DFT results

| Compound | Space group | Method | Result | measured |
|---|---|---|---|---|
| C40 TaSi2 | P6422, no. 181 | r²SCAN | elastic modulus C33 494.0 GPa; elastic modulus C44 149.5 GPa; Poisson's ratio (Hill) 0.184; longitudinal sound velocity vl (polycrystalline) 6.673 km s⁻¹; transverse elastic wave velocity in the polycrystal 4.151 km s⁻¹; elastic Debye temperature θD 559.8 K | C33 467.7 GPa (resonant ultrasound spectroscopy), C44 143.7 GPa (resonant ultrasound spectroscopy), Poisson's ratio 0.19 (295 K, resonant ultrasound), Debye temperature 552 K (from elastic constants, resonant ultrasound) |
| ZrSe2 | P-3m1 | rev-vdW-DF2 | elastic modulus C33 39.51 GPa; elastic modulus C44 11.71 GPa; Poisson's ratio (Hill) 0.217 | - |